Calculated properties

DFT (PBE) predicts that Zn8La4C4AsP3 (space group I4mm) has a computed bandgap of 0.0 eV.
Experimentally, Mg0.5Zn0.5O (alloy) has a band gap of 4.5 eV (film, metastable solid solution). HSE06@PBE gives MgZnO2 (space group P3m1) a computed bandgap of 3.5 eV.
In the lab, bulk Ga0.2In0.8P (alloy, F-43m) shows a band gap of 1.54 eV (single crystal, 300 K, direct, absorption). DFT (r2SCAN) predicts that the (11-20) surface of In4GaP5 (space group R3m) (8.3 Å film) has a computed bandgap of 1.6 eV.
r2SCAN+rVV10 gives HfZrSe₂Te₂ (space group C2/m, no. 12) a computed bandgap of 0.0 eV.
HSE06@PBE gives MgCdTe₂ (space group P3m1, no. 156) a computed bandgap of 2.0 eV.
HSE06@PBE gives Tl₂InSbS₄ (space group I-42m, no. 121) a computed bandgap of 1.6 eV.
GW (G0W0 from PBE) predicts that Tl₃AsSe₂S (space group Cm, no. 8) has a computed bandgap of 1.5 eV.
In the lab, GaSe (P63/mmc) shows a band gap of 3.5 eV (film, doped, 1 layer, 77 K, scanning tunnelling spectroscopy). PBE0@PBE predicts that a 2D slab of 2H β-gallium selenide (layer count 1) has a computed bandgap of 3.6 eV.
HSE06@PBE gives a (11-20)-oriented film of GaAlPSb (thickness t ≈ 8 Å (ordered-cell indices), Bi substitution at the outermost Sb sites) a computed bandgap of 1.6 eV.
In experiments on Al2O3 (R-3c), the band gap is 8.8 eV. HSE06@PBE gives Al₂O₃ (aluminum oxide) (space group R-3, no. 148) a computed bandgap of 7.5 eV.
PBEsol+D3(BJ) predicts that a 2D slab of H₄MgCdO₄ (space group C2/m, no. 12) (number of layers: 2) has a computed bandgap of 2.6 eV.
DFT (PBEsol) gives the (010) surface plane of CoCuSi₂ (space group Pmc2₁, no. 26) (17.0 Å thick film) a computed bandgap of 0.0 eV.
vdW-DF-cx gives Ta2V (space group I4/mmm) a computed bandgap of 0.0 eV.
hybrid DFT (HSE06) gives the (10-10) surface plane of Al₅GaN₆ (space group P31m, no. 157) (4.7 Å thick film) a computed bandgap of 3.1 eV.
DFT (PBEsol) predicts that the (001) surface plane of HfZrO₄ (HZO) (space group P2₁, no. 4) (10.5 Å thick film) has a computed bandgap of 2.3 eV.
DFT (PBE) gives the (110) surface plane of SiGeC₂ (space group P4/mmm, no. 123) (6.4 Å thick film) a computed bandgap of 0.0 eV.